{"formula": "Y2In2S", "sg": "R-3m, rhombohedral", "xc": "DFT-PBEsol", "density of states within about 0.2 eV of the Fermi level [states/eV per atom]": 0.619}
{"formula": "Sc6NiRu2Ir3", "sg": "C2/m, monoclinic", "xc": "DFT-PBEsol", "remark": "doubtful: it relaxed to a cell whose proportions differ from the given one's by over 8%", "volume [Å³ per atom]": 15.9}
{"formula": "InGa3N3As", "sg": "P3m1, trigonal", "xc": "BEEF-vdW", "volume [Å³ per atom]": 15.7}
{"formula": "anatase-type TaNO", "xc": "DFT-PBEsol", "remark": "without LO-TO splitting", "highest zone-center phonon [cm⁻¹]": 779, "experiment": "TaNO (P21/c): highest zone-centre phonon 835 cm⁻¹ (powder, Raman at ambient conditions)"}
{"formula": "MoCu2", "sg": "C2/c, monoclinic", "xc": "DFT-PBEsol", "lowest optical phonon at the zone centre (negative if imaginary) [cm⁻¹]": 96.25, "electron-phonon coupling constant λ": 0.502, "electrons' mean free path at 300 K [nm]": 3.300}
{"formula": "TiFe2Ga", "sg": "Fm-3m, cubic", "xc": "DFT-PBEsol", "lattice constant a [Å]": 5.752, "density [g/cm³]": 8.004, "mean distance to the nearest neighbour [Å]": 2.490, "mean distance from Ga to its 8 nearest neighbours [Å]": 2.491, "experiment": "a = 5.854 Å (diffraction)"}
{"formula": "NaCaScF6", "sg": "P3, trigonal", "xc": "vdW-DF-cx", "remark": "doubtful", "hole mass (harmonic mean over directions) [m_e]": 4.839}
{"formula": "BaPt", "sg": "P63/mmc", "xc": "DFT-PBEsol", "formation energy [eV per atom]": -0.75}